{"formula": "AuSn2(001) surface", "sg": "#61", "case": "d_slab = 5.9 Å", "xc": "PBEsol", "surface energy σ [J m⁻²]": 0.48}
{"formula": "C5Si", "sg": "P3m1", "case": "N substituting for C (site 5 of 5), under +0.75% of biaxial strain in the (0001) plane ({111} on the underlying cubic axes), 1 in 45", "xc": "SevenNet-0 (machine-learned potential)", "substitutional energy [eV]": 0.16}
{"formula": "zirconium diselenide(100) surface", "sg": "#14", "case": "d_slab = 19.2 Å", "xc": "r2SCAN", "computed energy gap [eV]": 0.53, "lab value": "bulk ZrSe2 (1T, P-3m1): band gap 1.2 eV"}
{"formula": "Li2MgZrO4(100) surface", "sg": "#119", "case": "d_slab = 4.2 Å", "xc": "PBEsol", "computed smallest direct gap [eV]": 3.892}
{"formula": "Hf3S5Se", "case": "freestanding sheet", "xc": "LDA", "ionisation energy [eV]": 6.31}
{"formula": "wolframite-type scandium tantalate(001) surface", "sg": "#13", "case": "d_slab = 10.2 Å", "xc": "PBEsol", "EA [eV]": 3.45}
{"formula": "LaSbOSe2(100) surface", "sg": "#129", "case": "d_slab = 4.1 Å", "xc": "PBE", "computed energy gap [eV]": 1.12, "lab value": "bulk LaSbOSe2 (P4/nmm): band gap 1.0 eV (powder, diffuse reflectance)"}
{"formula": "GeSi2N4", "sg": "#6", "case": "neutral antisite germanium on the silicon sublattice (site 3 of 4), calculated in a cell of 28 atoms", "xc": "PBEsol", "mean outward NN displacement Δr around the defect [Å]": 0.074, "greatest distance moved by any host atom [Å]": 0.079}
{"formula": "HfTiNi2Sn2", "sg": "#31", "xc": "PBE", "remark": "doubtful", "electron effective mass m* [m0]": 0.65}
{"formula": "indium(001) surface", "sg": "#220", "case": "d_slab = 3.9 Å", "xc": "LDA", "remark": "doubtful: it includes the strain energy of another functional's geometry", "surface energy σ [J m⁻²]": 0.63, "lab value": "In (phase not stated): mean surface energy 0.674 J/m² (high temperature, printed temperature unit doubtful)"}
{"formula": "BiSbSe2Te", "sg": "#160", "case": "freestanding sheet, 2-layer", "xc": "r2SCAN+D3(BJ)", "energy of cleavage [J m⁻²]": 0.33}
{"formula": "fcc lanthanum(001) surface", "case": "d_slab = 5.1 Å", "xc": "r2SCAN", "density of states N(E) averaged over approximately EF ± 0.2 eV [states/eV per atom]": 2.380}
{"formula": "MgZnO2", "sg": "#160", "case": "magnesium-site lanthanum (site 1 of 2), 1 out of 8", "xc": "PBEsol", "substitutional energy [eV]": 0.36}
{"formula": "Zn4HfZr3O12", "sg": "#146", "xc": "SevenNet-l3i5 (machine-learned potential)", "volume [Å^3/atom]": 12.1}
{"formula": "1H-CaAlSi", "xc": "r2SCAN", "density of states N(E) averaged over approximately EF ± 0.2 eV [states/eV per atom]": 0.316, "average Fermi velocity [10⁵ m/s]": 6.951}
{"formula": "CoCuAl", "sg": "#216", "case": "aluminum-site indium, 1 out of 8", "xc": "r2SCAN", "remark": "doubtful: the cells may differ in a second way, such as a distortion that only some of them made, so their differences needn't come from the stated change", "lattice parameter a [Å]": 5.626, "average of the 4 shortest interatomic distances from the doping site [Å]": 2.576, "ΔV_atom/V_atom [%]": 4.708}
{"formula": "Sc3GaAlN5", "sg": "#107", "xc": "r2SCAN", "hole effective mass (harmonic mean over directions) [m0]": 0.343}
{"formula": "Hf2SiGeO8", "sg": "Immm", "xc": "MACE-MPA-0 (machine-learned potential)", "remark": "doubtful: the cell and its end members may not have kept one structure", "mixing enthalpy with respect to Cmmm HfSiO4 and Cmmm HfGeO4 [meV per atom]": 1.320}
{"formula": "Sn2Si3C4Ge", "sg": "#156", "xc": "r2SCAN", "remark": "doubtful: it includes the strain energy of another functional's geometry", "ΔHf [eV per atom]": 0.44}
{"formula": "SrLi4CTe", "sg": "R3m", "case": "(11-20) surface, 4.3 Å film", "xc": "PBE", "average distance from each atom to its closest neighbor [Å]": 2.325, "extent of the slab's atomic coordinates along the surface normal [Å]": 3.745, "minimum nearest-neighbour distance [Å]": 2.065}
{"formula": "VMo2ReS8", "case": "freestanding sheet", "xc": "r2SCAN", "remark": "doubtful: it includes the strain energy of another functional's geometry", "mixing energy relative to isostructural Mo3ReS8 and V3ReS8 sheets [meV per atom]": -73.34}
{"formula": "Ti2CuAl", "sg": "#65", "xc": "MACE-MPA-0 (machine-learned potential)", "GH [GPa]": 52.14, "E_Hill [GPa]": 136.1, "Poisson's ratio νH in the Hill approximation": 0.305}
{"formula": "CdZnTe2(11-20) surface", "sg": "#160", "case": "d_slab = 6.6 Å", "xc": "HSE06@PBE", "ionisation energy [eV]": 5.67}
{"formula": "TiSi2-type titanium digermanide(001) surface", "case": "d_slab = 6.6 Å", "xc": "r2SCAN", "remark": "doubtful: it includes the strain energy of another functional's geometry", "surface energy σ [J m⁻²]": 1.70}